Computed values

Mg$_{6}$SO$_{3}$Se$_{2}$ in P1; r2SCAN; formation energy from the elements: -2.0 eV atom⁻¹
Ga$_{2}$Zr$_{3}$Hf in Fmm2; PBEsol; density of states within about 0.2 eV of the Fermi energy: 0.947 states/eV per atom; Hill-averaged shear modulus G$_{H}$: 59.55 GPa; E$_{Hill}$: 153.0 GPa; orientationally averaged unscreened plasma frequency: 3.928 eV; direction-averaged ρλ: 12.58 10⁻¹⁶ Ω m²; Voigt-Reuss-Hill Poisson ratio ν$_{VRH}$: 0.285
Zn$_{3}$Ca$_{2}$SrBa$_{6}$ in Cmm2, (001)-plane biaxial strain: +3%, cell clamped out of plane; HSE06; calculated band gap: 0.0 eV
Ca3Sn2PbTe6 in C2/m, +1% biaxial strain in the (001) plane, other dimensions held; HSE06; mean nearest-neighbor separation: 3.193 Å; shortest Te nearest-neighbour distance: 3.164 Å; longest Te–neighbour distance in the first coordination sphere: 3.274 Å
MgZnSeTe in Cc; r2SCAN; formation energy from the elements: -1.0 eV atom⁻¹
GaIn$_{3}$Se$_{4}$ in R3m; SG4 (remark: doubtful: it includes the strain energy of another functional's geometry); formation energy from the elements: -0.5 eV atom⁻¹
NbRbCl$_{6}$ in R$\bar{3}$, at a pressure of 8 GPa; GLLB-SC; calculated band gap: 3.4 eV
PbSnBa$_{2}$O$_{6}$ in C2/m, uniaxially strained by -2% along [100]; LMBJ; calculated minimum direct energy gap: 1.515 eV
CaAs$_{2}$ in P2$_{1}$/m; MS0 (remark: doubtful: it includes the strain energy of another functional's geometry); formation energy from the elements: -0.8 eV atom⁻¹
Ga$_{2}$Te$_{2}$Se in I4$_{1}$md; HSE06; formation energy from the elements: -0.5 eV atom⁻¹
Mo$_{2}$ZrO$_{8}$ in C2/m; r2SCAN+D3(BJ); average volume per atom: 15 Å3/atom; vs expt.: Mo2ZrO8 (C2/c): volume = 13.00 Å³/atom (diffraction)
V$_{2}$InLuO$_{8}$ in I$\bar{4}$; HSE06; calculated band gap: 3.6 eV
Sb$_{3}$AsN$_{4}$O$_{4}$ in P1; r2SCAN; m$_{e}$*: 0.49 m_0
Y$_{2}$MgSiO$_{6}$ in R$\bar{3}$; PBEsol; lowest zone-center optical phonon frequency (negative if imaginary): 86.47 cm^-1; average ε$_{∞}$: 4.245; n$_{∞}$ (orientational average): 2.060; refractive index difference n$_{e}$ − n$_{o}$: -0.044
PtSr$_{3}$O$_{4}$ in I4/mmm, lattice fixed to that of Ba$_{3}$PtO$_{4}$; r2SCAN; lowest zone-center optical phonon frequency (negative if imaginary): -118.8 cm^-1
LaInSb2Te6 in Imm2; HSE06; calculated band gap: 0.0 eV
Cd$_{3}$MgSeTe$_{3}$ in Pmm2, uniaxially strained by -1% along [010]; PBEsol (remark: doubtful); average ε$_{∞}$: 7.784; n$_{∞}$ (orientational average): 2.790
Cu$_{5}$Ta in P$\bar{6}$2m; EAM (force field) (remark: without LO-TO splitting); maximum zone-center phonon frequency (no LO-TO splitting): 270 cm^-1
BaPt4In in F-43m; optB86b-vdW; density of states within about 0.2 eV of the Fermi energy: 0.312 states/eV per atom
AuCs$_{5}$O$_{2}$S in P4/mmm; LAK; calculated minimum direct energy gap: 1.149 eV
AgMo$_{3}$ in Immm; r2SCAN+SOC; formation energy from the elements: 0.5 eV atom⁻¹
SrHg2In2 in I4/mmm; rev-vdW-DF2; formation energy from the elements: -0.3 eV atom⁻¹
Zn$_{5}$Be$_{3}$S$_{7}$Se in P3m1; PET-MAD-S 1.6 (machine-learned potential); elastic stiffness constant C$_{44}$: 35.74 GPa; Voigt-Reuss-Hill Poisson ratio ν$_{VRH}$: 0.281; longitudinal sound speed in the polycrystalline material: 5.937 km s⁻¹; shear sound speed (polycrystalline): 3.278 km s⁻¹; Debye temperature (elastic): 414.8 K
CdKP in P4/nmm; PBEsol+D3(BJ); average volume per atom: 23 Å3/atom